Simulation summary

DFT-LDA gives a neutral vacancy on the sulfur sublattice (next to 2 Pb and 4 Sn) in Pb2Sn2S3Te [P-1] (32-atom cell, from the pure elements) (remark: doubtful: it includes the strain energy of another functional's geometry) a formation energy of 2.3 eV.
r2SCAN meta-GGA predicts that Cs2Rb2AgAuP2 [C2] has a transverse speed of sound in a polycrystal of 1.241 km/s and an elastic Debye temperature of 128.9 K.
HSE06 hybrid DFT gives BaAuBiSe3 [P2_1/m] (remark: doubtful: the cell's symmetry or starting geometry may have kept it from a lower structure) a calculated band gap of 1.4 eV.
r2SCAN meta-GGA predicts that CsSrBr3 [R-3] has a volume of 45 Å³ per atom.
r2SCAN meta-GGA predicts that a neutral magnesium-on-strontium antisite defect (next to 12 Ag, 3 Mg and 1 Sr) in Sr3MgAg8 [Cm] (36-atom cell) has a mean outward shift of the defect site's first shell of neighbours of -0.111 Å and a largest shift of a host atom of 0.331 Å.
r²SCAN+rVV10 gives neutral interstitial rhodium in Rh2AgSe4 [I4_1/amd] (28-atom cell) a density of states within about 0.4 eV of the Fermi level of 0.370 states/eV per atom.
GGA-PBEsol gives the (100) surface of NiS2 [Pnnm] (18.1 Å film) a density of states within about 0.2 eV of the Fermi level of 0.687 states/eV per atom.
HSE06 hybrid DFT gives aluminum replacing vanadium in NbVO5 [Pnma] (1 in 4) (remark: doubtful: the moment doesn't fit the electron count, so bands are partly filled on this k-mesh) a calculated widest gap near the Fermi level of 2.267 eV, a calculated gap between filled and empty levels of 0.000 eV, a net spin moment of the cell of 1 μB and a largest spin moment on one atom of 0.249 μB.
BEEF-vdW gives Ba4S3O [P-43m] (remark: doubtful) a hole mass (harmonic mean over directions) of 2.746 m_e.
DFT-LDA gives a (010)-oriented Ca2SnSe4 surface [Pbam] (17.5 Å film) an ionization energy of 5.4 eV.
GGA-PBEsol predicts that selenium replacing phosphorus (3-fold site) in RhNiP [P31m] (1 in 9) has a density of states within about 0.4 eV of the Fermi level of 0.427 states/eV per atom.
r2SCAN meta-GGA gives a slab cut parallel to the (0001) plane of Fe2Al (about 10 Å thick ({111} on the underlying cubic axes), with Mn for the outermost Fe) a magnetic moment of 1.8 μB per atom.
r²SCAN+SOC predicts that ZnW8N9 [R3m] (far pair) (remark: doubtful: the average over energy may be far from the value at the Fermi level itself, and can even change the other way) has a density of states within about 0.4 eV of the Fermi level of 0.409 states/eV per atom.
HSE06 hybrid DFT predicts that a (11-20)-oriented MgBeZnTe3 surface [P3m1] (6.4 Å film) has a surface energy of 0.3 J/m².
DFT-LDA gives the (100) surface of La5PSb4 [I4/mmm] (9.0 Å film) a density of states within about 0.2 eV of the Fermi level of 0.276 states/eV per atom.
vdW-DF-cx predicts that tin replacing copper in Cu2O [Pn-3m] (1 in 16) (remark: doubtful: it includes the strain energy of another functional's geometry) has a substitution energy of 0.4 eV.
HSE06 hybrid DFT predicts that a (001)-oriented Zr4TaN4 surface [I4/m] (9.2 Å film) has a work function of 2.9 eV.
HSE06 hybrid DFT gives oxygen replacing nitrogen in U2N2Te [I4/mmm] (1 in 10) a density of states within about 0.4 eV of the Fermi level of 0.169 states/eV per atom, a spin polarisation near the Fermi level of 98.17 %, a net spin moment of the cell of 21 μB and a largest spin moment on one atom of 1.733 μB.
r2SCAN meta-GGA gives the (110) surface of Fr2Ni3Te4 [Fmmm] (11.4 Å film) a calculated band gap of 0.0 eV.
HSE12s gives MgAg2AsS4 [I-4] a density of states within about 0.4 eV of the Fermi level of 0.298 states/eV per atom.
HSE06 hybrid DFT predicts that a (100)-oriented SrPtGa3 surface [Cmcm] (6.3 Å film) has a density of states within about 0.2 eV of the Fermi level of 0.380 states/eV per atom.
HSE06 hybrid DFT gives K6Na6Bi3Sb [Cm] a calculated band gap of 0.5 eV.
GGA-PBEsol gives scandium replacing yttrium in Y4PdGa12 [Im-3m] (25% Sc) a density of states within about 0.4 eV of the Fermi level of 0.269 states/eV per atom.
optPBE-vdW gives a neutral vacancy on the gallium sublattice (next to 2 As and 2 Sb) in In2Ga3As4Sb [Cm] (30-atom cell, from the pure elements) (remark: doubtful) a formation energy of 2.4 eV.
PET-OMat-S (machine-learned potential) gives a (10-10)-oriented Mg2Pd3Sb surface [P-3m1] (3.9 Å film) a surface energy of 0.9 J/m².
HSE06 hybrid DFT predicts that lutetium replacing zirconium in ZrSiO4 [I4_1/amd] (1 in 8) (remark: doubtful) has a net spin moment of the cell of 0.250 μB and a largest spin moment on one atom of 0.020 μB.
HSE12 predicts that a (100)-oriented CsHg2InSe4 surface [I222] (13.7 Å film) (remark: doubtful: the k-points may have missed a band edge, or a crossing of bands) has an ionization energy of 6.2 eV.
HSE06 hybrid DFT gives magnesium replacing indium (next to 2 As and 2 Sb) in In3Al3As4Sb2 [P2] (1 in 6) a calculated gap between filled and empty levels of 0.000 eV.
In experiments on AgInO2 (R-3m), the smallest direct gap is 3.0 eV (3-layer polytype, powder, diffuse reflectance). GGA-PBEsol gives delafossite AgInO2 [R-3m] a calculated smallest direct gap of 1.000 eV.
r2SCAN meta-GGA gives a (10-11)-oriented Pt2NiIn4 surface [R-3m] (3.6 Å film) a surface energy of 0.8 J/m².
r2SCAN meta-GGA predicts that selenium replacing sulfur in Ba2Ca2SbBiS [I4mm] (1 in 5) has a substitution energy of 0.8 eV.
MGGAC predicts that iodine replacing tellurium in hexagonal PdTe (1 in 16) has a density of states within about 0.4 eV of the Fermi level of 0.530 states/eV per atom.